## Ba2Sn2Se3Te3 in Cm
PBE results
volume: 36.1 Å³/atom

## C1 N1 Nb2 in P4/mmm, #123, biaxially strained by -0.5% in the (001) plane
PET-OMAD-S (machine-learned potential) results
volume: 10.7 Å³/atom

## Eu1 Te3 Tl4 in I4/mcm, #140
PBE+U results
volume: 34.5 Å³/atom

## Fe1 Ni2 Ti2 Zr1 in P21/m, #11, biaxially strained by +2% in the (001) plane
PBEsol results
volume: 14.2 Å³/atom

## Cd2 S3 Sn2 Te1 in Pmmm, #47
PBEsol results
volume: 23.5 Å³/atom

## B13N2 in R-3m, at 8 GPa
r2SCAN results
volume: 6.9 Å³/atom
experiment: B13N2 (R-3m) at ambient pressure: volume = 7.00 Å³/atom (297 K, diffraction)

## HfNb2Mo3N6 in P3m1
PBEsol results
volume: 10.3 Å³/atom

## Ge1 O8 Si1 Sn2 in C2/m, #12
PBEsol results
volume: 10.4 Å³/atom

## Ca1 Hf2 O6 Pb1 in P4/mmm, #123
MACE-MPA-0+D3(BJ) (machine-learned potential) results
volume: 13.9 Å³/atom

## CaHf2O5 in Cmcm, +1.5% biaxial strain in the (001) plane
MACE-MPA-0 (machine-learned potential) results
volume: 15.1 Å³/atom

## As1 Li2 O6 Ta1 in P4/m, #83
MACE-MPA-0 (machine-learned potential) results
volume: 10.6 Å³/atom

## Ag1 Cd1 Cu2 in P4/mmm, #123
PET-OMAD-S (machine-learned potential) results
volume: 14.7 Å³/atom

## ordered In0.5Al0.5P in P-4m2, #115
GFN1-xTB (tight binding) results
volume: 23.8 Å³/atom

## orthorhombic perovskite BaTiO3
MACE-MPA-0 (machine-learned potential) results
volume: 13.5 Å³/atom
experiment: volume = 12.85 Å³/atom (diffraction)

## BaSr2Ti3O9 in P-3m1, +1% biaxial strain in the (11-20) plane
PBEsol results
volume: 12.2 Å³/atom

## Y2Ge2O7 in C2/m
PBE results
volume: 14.5 Å³/atom
experiment: Y2Ge2O7 (P43212): volume = 13.01 Å³/atom (295 K, diffraction)

## Ba1 Ca1 O6 Ti2 in I-42m, #121
rigid-ion Morse (force field) results
remark: doubtful
volume: 12.2 Å³/atom

## CdZn2Te3 in P3m1
Stillinger-Weber (force field) results
volume: 30.1 Å³/atom

## Ru1 Si1 Sm1 in P4/nmm, #129, biaxially strained by +2.4% in the (001) plane
PBEsol results
volume: 20.2 Å³/atom
experiment: unstrained Ru1 Si1 Sm1 (P4/nmm): volume = 19.50 Å³/atom (diffraction)

## Ge1 N4 Si2 in Pm, #6, biaxially strained by -0.8% in the (001) plane
PET-MAD-S 1.6 (machine-learned potential) results
volume: 10.9 Å³/atom

## GaAlP2 in P3m1
GFN1-xTB (tight binding) results
volume: 21.9 Å³/atom

## GeSi3C3Sn in P3m1, at 6 GPa
r2SCAN results
volume: 13.5 Å³/atom

## ordered Cd0.5Hg0.5Br2 in C2/m, #12
PBE+D3(BJ) results
volume: 29.5 Å³/atom

## strontiofluorite (SrF2)
PBE results
volume: 16.8 Å³/atom
experiment: volume = 15.54 Å³/atom (diffraction)